Simulation summary

According to evGW0@r²SCAN, ScGe₂SbTe₅ (space group P3m1) (at 3 GPa) (remark: doubtful) has a calculated energy band gap of 0.35 eV. According to r2SCAN meta-GGA, Li2Ga2Se3S (space group Fmm2) has a calculated energy band gap of 2.19 eV. According to HSE12, ZnCN₂ (space group R3̄m) has a calculated energy band gap of 3.82 eV. Measurements on ZnCN2 (I-42d) find a band gap of 4.32 eV (indirect gap). At the HSE06 hybrid DFT level, Ga₂MgO₄ (space group Pnma) (+2.25% shear strain between [100] and [010]) shows a calculated energy band gap of 4.83 eV. According to r²SCAN0, AlLaSiO (space group P6₃mc) has a calculated energy band gap of 1.77 eV. According to HSE06 hybrid DFT, Mn₂S₃ (space group R3̄c) has a calculated energy band gap of 0.00 eV. According to HSE06 hybrid DFT, PdUAs₂ (space group P4/nmm) has a calculated energy band gap of 0.00 eV. At the HSE06+D3(BJ) level, C₇H₆N₄O (space group P1̄) shows a calculated energy band gap of 2.85 eV. According to WC, SnSc₂CdO₆ (space group R3) (-1% uniaxial strain along [0001]) has a calculated energy band gap of 2.63 eV. According to HSE06 hybrid DFT, body-centered cubic Al (at 5 GPa) has a calculated energy band gap of 0.00 eV. Measurements on Al (Fm-3m) at ambient pressure find a band gap of 0 eV (a metal, no gap). At the HSE06 hybrid DFT level, ordered AlGaS₂.₅Se₀.₅ (space group C2) (+1.5% biaxial strain in the (001) plane, other dimensions held) shows a calculated energy band gap of 2.00 eV. According to HSE06 hybrid DFT, CrFrS₂ (space group R3̄m) (spins tetrahedral) has a calculated energy band gap of 2.21 eV. At the sX-LDA level, Ga4NP3 (space group P3m1) (at 12 GPa) shows a calculated energy band gap of 0.00 eV. According to OFR2, IrSc₂Mg (space group P4/mmm) (-0.5% biaxial strain in the (110) plane) has a calculated energy band gap of 0.00 eV. At the HSE06 hybrid DFT level, CuNbN2 (space group R-3m) shows a calculated energy band gap of 1.28 eV. Measurements on it find an optical gap of 1.3 eV (optical absorption onset). At the vdW-DF level, Pb3ZnS2Se2 (space group P3m1) (remark: doubtful: it relaxed to a cell whose proportions differ from the given one's by over 8%) shows a calculated energy band gap of 1.09 eV.